DFT results

trigonal CsRu(PO4)2 (P-3, trigonal) by r2SCANh => computed direct band gap 1.98 eV, density 3.80 g/cc
rhombohedral bismuth cobaltite (R-3, rhombohedral) by HSE06 => computed direct band gap 3.34 eV
BaCuSeF (Cmme) by HSE06 => computed direct band gap 2.87 eV, density 5.47 g/cc; vs experiment: BaCuSeF (P4/nmm): band gap = 3.0 eV (298 K, bulk sample, undoped)
MgMoO4 (Cmcm) by HSE06 => computed direct band gap 5.48 eV; vs experiment: MgMoO4 (C2/m): optical gap = 4.97 eV (the energy at which the edge's Urbach tails converge, from 100 to 500 K, by optical absorption, on a single crystal)
Na2BaHfSi2O8 (P-3) by HSE06 => computed direct band gap 6.06 eV, density 4.96 g/cc, E_compound − E_competing phases 8 meV/atom
tetragonal Mn4Te3Se (I-42m, tetragonal) by HSE06 => computed direct band gap 2.80 eV
tetragonal Be2TiSe4 (I-42m, tetragonal) by HSE06+D3 => computed direct band gap 2.83 eV, density 4.27 g/cc, E_compound − E_competing phases 254 meV/atom
tetragonal Ba4Mn2Nb2O11 (I4/mmm, tetragonal) by PBEsol => computed direct band gap 0.54 eV
monoclinic BaGe2S5 (Cm, monoclinic) by HSE06 => computed direct band gap 2.71 eV
CaY2Te4 (R-3m) by HSE06 => computed direct band gap 2.47 eV
monoclinic PrNiO3 (P2_1/c, monoclinic) by HSE06 (remark: 4f levels left out) => computed direct band gap 2.28 eV
monoclinic Ca2Ni3O6 (C2/m, monoclinic) by r2SCAN+U => computed direct band gap 1.24 eV
tetragonal Ga2TeSe4 (I4/m, tetragonal) by HSE06 => computed direct band gap 2.51 eV
orthorhombic FrAuO2 (Cmcm, orthorhombic) by r2SCAN => computed direct band gap 2.25 eV
monoclinic Cu2BeSiSe4 (Pc, monoclinic) by HSE06 => computed direct band gap 2.46 eV
cubic KLiTe (F-43m, cubic) by HSE06 => computed direct band gap 3.44 eV
tetragonal Na2BaSnS4 (I-42d, tetragonal) by HSE06 => computed direct band gap 2.90 eV; vs experiment: band gap = 3.27 eV (tetragonal, single crystal)
monoclinic Ba(SCN)Cl (P2_1/m, monoclinic) by HSE06 => computed direct band gap 5.37 eV
CsH (I4/m) by HSE06 => computed direct band gap 3.42 eV; vs experiment: CsH (Fm-3m): band gap = 4.4 eV (at zero pressure)
rhombohedral K3Ag3P2 (R-3m, rhombohedral) by PBE => computed direct band gap 1.32 eV
monoclinic Li2Ti2WOF14 (C2, monoclinic) by HSE06 => computed direct band gap 5.79 eV
rhombohedral Sr2ZnTeO6 (R-3m, rhombohedral) by HSE06 => computed direct band gap 4.26 eV; vs experiment: Sr2ZnTeO6 (C2/m): band gap = 4.14 eV (powder, 298 K, diffuse reflectance)
ZnCl2 (R-3m) by HSE06 => computed direct band gap 5.90 eV
monoclinic KLiBe2F6 (C2/c, monoclinic) by HSE06 => computed direct band gap 10.09 eV